Calculated properties

Within PET-OMat-S (machine-learned potential), SrCaSb4 (space group P-1) (+1% biaxial strain in the (001) plane) is found to have an atomic volume of 31.3 Å³ per atom.

YLaIrZn (space group F-43m) was studied in MACE-MPA-0 (machine-learned potential), where its enthalpy of formation equals -0.53 eV atom⁻¹.

Within r²SCAN, InGaB2N4 (space group I-42m) (-0.8% biaxial strain in the (110) plane) is found to have a computed bandgap of 2.39 eV.

Within HSE06, chalcopyrite BeSiP₂ is found to have a computed bandgap of 1.93 eV.

Within TASK, Cu3VS3Se (space group R3m) is found to have an electron band mass of 2.00 mₑ.

ScFe₂MoN (space group P4/mmm) was studied in SevenNet-l3i5 (machine-learned potential) (remark: not the ground state; without LO-TO splitting), where its highest Γ-point phonon frequency equals 448 cm^-1.

Within r²SCAN, BeCd₂Mg₂Te₅ (space group R3m) is found to have an electron band mass of 0.15 mₑ.

Mg₂SrAs₂ (space group I4/mmm) was studied in HSE06, where its computed bandgap equals 1.00 eV.

VCo3S4 (space group P-43m) was studied in LDA, where its lowest optical phonon frequency at Γ (imaginary shown as negative) equals 123.9 cm^-1.

Within sX-LDA, BaSbSi (space group P-6m2) is found to have a computed bandgap of 0.00 eV.

Within HSE06, ordered Cd₀.₂₅Hg₀.₇₅Te (space group R3m) (at 1.5 GPa) is found to have a computed min. direct gap of 0.302 eV.

Within r²SCAN+D3(BJ), ordered PtS₀.₆SeTe₀.₄ (space group P3m1) (at 4 GPa) (remark: without LO-TO splitting) is found to have a highest Γ-point phonon frequency of 316 cm^-1.

Within r²SCAN, SrZn2Ge2 (space group P-3m1) is found to have a ρab (phonon-limited, 300 K) of 26.41 μΩ-cm, a c-axis electron-phonon resistivity at 300 K of 68.71 μΩ-cm, an electron-phonon coupling strength λ of 0.618 and an electron mean free path at 300 K of 5.095 nm. Experimentally, SrZn2Ge2 (I4/mmm) has a resistivity of 53.6 μΩ cm (single crystal, in the basal plane, 295 K, four-probe).

ordered Mg₀.₆Zn₀.₄Te (space group I4̄m2) (+1.5% uniaxial strain along [001]) was studied in PBEsol, where its atomic volume equals 31.2 Å³ per atom.

Within N12, In₃BN₃P (space group P3m1) (-1% biaxial strain in the (11-20) plane) is found to have an atomic volume of 14.4 Å³ per atom.

CoLuSi (space group P4/nmm) was studied in HSE06, where its K0 equals 114 GPa.